Calculated properties

At the r2SCAN level, trigonal BaSrHg2Pb2 (P3m1, trigonal) shows an average volume per atom of 32.3 A^3/atom.

At the r2SCAN+U level, CrMoO4 (C2/c) shows a me* of 1.90 m₀.

At the r2SCAN level, Nb2W5 (R-3m) shows a theoretical band-gap energy of 0.00 eV.

At the HSE06 level, orthorhombic SbF3 (Pnma, orthorhombic) shows a theoretical min. direct gap of 6.29 eV, a theoretical Eg^SOC of 6.24 eV and a theoretical Eg^dir (with SOC) of 6.24 eV. In experiments on SbF3 (Ama2), the optical gap is 4.3 eV (UV-vis-NIR absorption edge).

At the r2SCAN level, tetragonal HfRhAu2 (P4/nmm, tetragonal) shows an intensity reflection coefficient at 450 nm of 52 %, an intensity reflection coefficient at 550 nm of 48 %, an intensity reflection coefficient at 633 nm of 45 % and an intensity reflection coefficient at 650 nm of 45 %.

According to r2SCAN+U, trigonal RaMn2F6 (P-31m, trigonal) has a DOS effective mass md* of the conduction band of 0.31 m₀, an effective density of states in the conduction band at 300 K of 4.4e+18 cm^-3, a CB1–CB2 separation within the CBM spin channel of 2.91 eV, a spin splitting between the conduction band edges of 0.58 eV, a mh* of 13 m₀ and a density of states effective mass of holes of 11 m₀.

According to r2SCAN+U, monoclinic Li6NiCo(CO3)2(PO4)2 (Pm, monoclinic) has a highest spin moment in any atom-centred sphere of 2.59 μB.

According to r2SCAN+rVV10, orthorhombic La2SnAs (Cmcm, orthorhombic) has an elastic stiffness C11 of 104 GPa, an elastic stiffness C12 of 38.5 GPa, an elastic stiffness C13 of 57.3 GPa, an elastic stiffness C22 of 127 GPa, an elastic stiffness C23 of 27.0 GPa and an elastic stiffness C33 of 107 GPa.

According to r2SCAN, tetragonal TiTaCrRu (P4mm, tetragonal) has a color coordinate L* of 79, a color coordinate a* of -1, a b* of -3 and a C* value in CIELAB color space of 3.

According to r2SCAN, tetragonal CaLa2AlO (P4/mmm, tetragonal) has a minimum Ca–O interatomic distance of 2.40 Å, a minimum La–O interatomic distance of 2.53 Å and a minimum La–Al interatomic distance of 3.49 Å.

At the r2SCAN+U level, monoclinic Tl3Cu2CdF9 (C2, monoclinic) shows a net magnetic moment μ of 0.00 μB/atom.

At the HSE06 level, monoclinic C14H10Cl2Cu2N4 (P2_1/c, monoclinic) shows a theoretical band-gap energy of 1.71 eV.